DFT-PBEsol gives orthorhombic HfSnO4 (Cmmm) ((001) in-plane biaxial strain of +2.4%, no out-of-plane cell relaxation) (remark: without LO-TO splitting) a highest zone-center phonon frequency of 705 cm⁻¹. DFT (r2SCAN) predicts that InGaP2 (Pmn21) (-2.25% biaxial strain in the (001) plane, other dimensions held) (remark: without LO-TO splitting) has a highest zone-center phonon frequency of 392 cm⁻¹. In the lab, unstrained InGaP2 (alloy, F-43m) shows a highest zone-centre phonon of 372 cm⁻¹ (infrared transmission).